PBE+D3 run on 1T-Se2Sn [P-3m1], free-standing 2D crystal, 3-layer-thick film finished: calculated band gap = 0.66 eV; vs observed: bulk Se2Sn (P-3m1): band gap 1.0 eV
DFT (PBE) run on MgGeO3 [C2/m] finished: calculated band gap = 2.43 eV; vs observed: MgGeO3 (Pbca): optical gap 5.68 eV (polycrystal, 295 K, diffuse reflectance)
DFT-LDA run on GeSi5 [Imm2] finished: calculated band gap = 0.50 eV
DFT (PBEsol) run on TaTe4 [P4/mcc] finished: calculated band gap = 0.00 eV; vs observed: band gap 0 eV (metallic, no gap)
HSE06@PBE run on Ba2ClP [R-3m], (11-20) slab, 6.9 Å thick finished: calculated band gap = 1.23 eV
r2SCAN meta-GGA run on In2GaAl2P5 [Cm] finished: calculated band gap = 1.78 eV
HSE06@PBE run on SrAgSeF [P4/nmm], (100) surface, 4.2 Å film finished: calculated band gap = 1.95 eV
DFT-LDA run on NZr, (10-10) slab, thickness of about 8 Å, with substitution of the outermost Zr by Nb finished: calculated band gap = 0.00 eV